{"compound": "orthorhombic GeS", "space_group": "Pnma", "system": "sheet, 3 layers", "method": "DFT-LDA", "ionization energy [eV]": 4.86, "measured": "GeS (orthorhombic (GeS-type, Pnma)): ionisation energy 5.7 eV (photoemission)"}
{"compound": "stishovite (SiO2)", "space_group": "P42/mnm", "system": "(001) surface, 4.0 Å film", "method": "r2SCAN+D3(BJ)-ATM", "ionization energy [eV]": 7.26, "measured": "SiO2 (amorphous): ionisation energy 9.4 eV"}
{"compound": "monoclinic ordered W0.5Mo0.5Se2", "space_group": "Pm", "system": "two-dimensional (2D) nanosheet, 1 layer", "method": "DFT-LDA", "ionization energy [eV]": 5.47}
{"compound": "rhombohedral ordered PbSe0.5Te0.5(11-20) slab", "space_group": "R-3m", "system": "9.0 Å film", "method": "DFT (PBE)", "ionization energy [eV]": 4.81}